Computed values

## InO4V-I
r²SCAN results
lattice constant a: 10.30 Å
lattice constant b: 9.429 Å
lattice constant c: 7.059 Å
β of the conventional cell: 104.8 °
observed: a = 10.271, b = 9.403, c = 7.038 Å (powder X-ray diffraction, on the paper's own axes)

## BaIrO6Sb in P312
MACE-MPA-0 (machine-learned potential) results
elastic constant C44: 30.59 GPa
Poisson's ratio (Hill average): 0.330
longitudinal speed of sound in a polycrystal: 4.460 km/s
transverse speed of sound in a polycrystal: 2.248 km/s
elastic Debye temperature: 296.4 K

## BBr3Cl2Sc4 in P-1
r²SCAN results
lattice constant a: 3.645 Å
lattice constant b: 7.622 Å
lattice constant c: 8.559 Å

## zinc-blende AsGa in F-43m, Ru_Ga defect, 1 in every 16 substituted
PBEsol results
remark: doubtful
net spin moment of the cell: 0.333 μB
largest spin moment on one atom: 0.142 μB

## AsCuSe2, slab model of the (100) surface, thickness ≈ 8 Å, indices referred to the ordered cell
HSE06 results
electron affinity: 4.45 eV

## ZB AsIn, Sb_In defect, 1 in every 16 substituted
HSE06 results
remark: doubtful: it includes the strain energy of another functional's geometry
substitution energy: 2.16 eV

## Fe2Co3Pt5 in P4/mmm
PET-OMat-S (machine-learned potential) results
lowest optical phonon at the zone centre (negative if imaginary): 43.71 cm⁻¹

## HInKSb in R3m
DD-r2SCANH results
calculated widest gap near the Fermi level: 1.781 eV
calculated gap between filled and empty levels: 1.781 eV

## AlGa4Sb5 in F222, Ge_Sb defect (site 3 of 3), 1 in every 15 substituted
HSE06 results
remark: doubtful: it includes the strain energy of another functional's geometry
substitution energy: 0.31 eV

## FeCo5 in P-62m, Pd substituting for Co (next to 10 Co and 2 Fe), 1 in 30
PBEsol results
density of states within about 0.4 eV of the Fermi level: 1.226 states/eV per atom
spin polarisation near the Fermi level: -33.76 %
net spin moment of the cell: 60.74 μB
largest spin moment on one atom: 2.473 μB

## Ag2Mo5 in I4/mmm
HSE06 results
density of states within about 0.4 eV of the Fermi level: 0.651 states/eV per atom

## MoReSe4 in Pmmn
rVV10 results
density of states within about 0.4 eV of the Fermi level: 0.435 states/eV per atom
shear modulus (Hill average): 27.65 GPa
Young's modulus (Hill average): 69.26 GPa
Poisson's ratio (Hill average): 0.253

## Ge2Zr3 in P4/mbm, Hf_Zr defect (6-fold site), Hf doping level: 8.33%
HSE06 results
density of states within about 0.4 eV of the Fermi level: 0.588 states/eV per atom

## BrI2Na3 in Immm, (010) face, 9.4 Å thin film
HSE06 results
mean distance to the nearest neighbour: 3.086 Å
distance between the film's outermost nuclei: 6.534 Å
shortest distance between two atoms: 2.992 Å

## ScNb2Si2 in P4/mbm, (100) surface, 17.1 Å film
WC results
remark: doubtful: it includes the strain energy of another functional's geometry
surface energy: 2.73 J/m²

## Mg5O6Zn in P4/mmm
r²SCAN results
lattice constant a: 2.982 Å
lattice constant c: 12.65 Å

## CuAu-type IrNb, Lu_Nb defect, Lu doping level: 12.5%
PBEsol results
density of states within about 0.4 eV of the Fermi level: 0.769 states/eV per atom

## Ir3Ru2Zn in P4/mmm, (110) face, 11.5 Å thin film
vdW-DF results
density of states within about 0.2 eV of the Fermi level: 1.011 states/eV per atom

## infinite-layer CaCuO2, Ag_Ca defect, 1 in every 8 substituted
r2SCAN+D3(BJ)-ATM+SOC results
density of states within about 0.4 eV of the Fermi level: 0.247 states/eV per atom

## rock-salt GeTh, In_Ge defect, 1 in every 16 substituted
TASK results
density of states within about 0.4 eV of the Fermi level: 0.350 states/eV per atom

## F4Zr in I4_1/amd, Sb_Zr defect, 1 in every 8 substituted
PET-OMat-S (machine-learned potential) results
substitution energy: 8.23 eV

## RbCl in R3m, S substituting for Cl (site 2 of 2), 1 in 14
r2SCAN+D4 results
substitution energy: 3.40 eV

## As4AuPt3Sr2 in P-4m2, Sr_Au^{×} defect, 40-atom supercell, elemental reference states
optB88-vdW results
remark: doubtful: it includes the strain energy of another functional's geometry
formation energy: -0.18 eV

## CuNi3Sb4Sr2 in C222, Ag_Ni defect (5-fold site), 1 in every 9 substituted
LDA results
density of states within about 0.4 eV of the Fermi level: 0.471 states/eV per atom